DFT (PBE) gives tetragonal Sr8Rh2Co3 (space group P4mm, no. 99) a volume of 30.9 Å³ per atom.

DFT-LDA predicts that Ti4NbN5 (space group R-3m) has a volume of 9.4 Å³ per atom.

PBE+D3(BJ) gives SbVAs2Br2 (space group P-6m2) a volume of 24.4 Å³ per atom.

DFT (PBE) predicts that orthorhombic Mo3Ru5 (space group Pmm2, no. 25) (+1.5% biaxial strain parallel to (001)) has a volume of 14.8 Å³ per atom.

PET-OMat-S (machine-learned potential) gives spinel Hf3N4 a volume of 13.3 Å³ per atom. In experiments on Hf3N4 (I-43d), the volume is 10.75 Å³/atom (diffraction).

SevenNet-l3i5 (machine-learned potential) predicts that orthorhombic InCuS (space group Cmme, no. 67) (remark: doubtful: it relaxed to a cell whose proportions differ from the given one's by over 8%) has a volume of 28.3 Å³ per atom.

DFT-LDA predicts that orthorhombic In3AlAs4 (space group Pmm2, no. 25) has a volume of 26.2 Å³ per atom.

MACE-MPA-0 (machine-learned potential) predicts that cementite-type Co3C (uniaxial strain ∥ [100]: -2.4%) has a volume of 8.8 Å³ per atom.

DFT (PBEsol) gives monoclinic HfO2 (space group P21/c) (at 9 GPa) a volume of 10.7 Å³ per atom. In the lab, HfO2 (P21/c) at ambient pressure shows a volume of 11.53 Å³/atom (diffraction).

DFT (PBEsol) predicts that Sr2HfSnO6 (space group P4/m) (at 12 GPa) has a volume of 12.5 Å³ per atom.

DFT (PBE) gives B2 NiAl (space group Pm-3m, no. 221) a volume of 12.1 Å³ per atom. In experiments on it, the volume is 11.96 Å³/atom (diffraction).

DFT (PBEsol) predicts that Zn6WTeN8 (space group Pm) has a volume of 12.3 Å³ per atom.

DFT (r2SCAN) predicts that monoclinic Cu2InAlO4 (space group P2/m, no. 10) has a volume of 11.8 Å³ per atom.

DFT (PBEsol) gives orthorhombic MnPtTe2 (space group Pmma, no. 51) (uniaxial strain ∥ [100]: +1%) a volume of 20.7 Å³ per atom.

DFT (PBE) predicts that tetragonal Hf2Zr2NbN5 (space group I4/mmm, no. 139) (under 10 GPa pressure) has a volume of 11.3 Å³ per atom.

LAK predicts that TiMoCu (space group F-43m) has a volume of 18.9 Å³ per atom.

PET-OMAD-S (machine-learned potential) gives orthorhombic TaW3O8 (space group Pmmm, no. 47) (-1.5% biaxial strain parallel to (100)) a volume of 11.0 Å³ per atom.

DFT (PBE) gives tetragonal AgCuSn (space group I4/mmm, no. 139) (uniaxial strain ∥ [110]: +1.2%) a volume of 19.1 Å³ per atom.

PET-OMat-S (machine-learned potential) gives trigonal CaTi2PAs (space group P3m1, no. 156) (under 4 GPa pressure) a volume of 19.7 Å³ per atom.

PET-OMat-S (machine-learned potential) gives trigonal Pb2Si6CGe7 (space group P3m1, no. 156) a volume of 22.7 Å³ per atom.

PBE+D3(BJ) predicts that Sr2CuO2Br2 (space group I4/mmm) (+1.2% biaxial strain in the (100) plane) has a volume of 19.8 Å³ per atom. As measured, unstrained Sr2CuO2Br2 (I4/mmm) has a volume of 19.50 Å³/atom (diffraction).

PW91 gives cubic IrSn2 (space group Fm-3m, no. 225) (under 1 GPa pressure) a volume of 22.3 Å³ per atom. When IrSn2 (Fm-3m) at ambient pressure is measured, the volume is 21.22 Å³/atom (diffraction).

DFT (r2SCAN) gives tetragonal Ruddlesden-Popper Sr3Hf2O7 (space group I4/mmm) (at 4.5 GPa) a volume of 14.2 Å³ per atom.

DFT (r2SCAN) gives cubic Na3InF6 (space group Fm-3m, no. 225) a volume of 14.8 Å³ per atom.

PBE+D3(BJ) gives PbZrN2 (space group P3m1) (at 6 GPa) a volume of 17.7 Å³ per atom.

DFT (r2SCAN) gives rhombohedral CaGa2SnO6 (space group R-3, no. 148) (under 3 GPa pressure) a volume of 12.7 Å³ per atom.

PBE+D3(BJ) predicts that monoclinic Zr2WMoS8 (space group Pm, no. 6) (+1% biaxial strain parallel to (001)) has a volume of 19.2 Å³ per atom.

SevenNet-l3i5 (machine-learned potential) gives trigonal K2NaCl3 (space group P-3m1, no. 164) (P-3m1 ordered phase, 17% dissimilar pairs) a volume of 29.1 Å³ per atom.

MACE-MPA-0+D3(BJ) (machine-learned potential) gives monoclinic ZrGeSi4O12 (space group C2, no. 5) a volume of 13.6 Å³ per atom.

DFT (PBEsol) predicts that monoclinic Sc2InGaO6 (space group Cm, no. 8) (+2.4% biaxial strain parallel to (001)) has a volume of 12.1 Å³ per atom.

DFT (PBE) gives orthorhombic ZrTa3C4 (space group Pmm2, no. 25) a volume of 12.1 Å³ per atom.

DFT (PBEsol) predicts that MgCdZnO3 (space group Cm) has a volume of 13.1 Å³ per atom.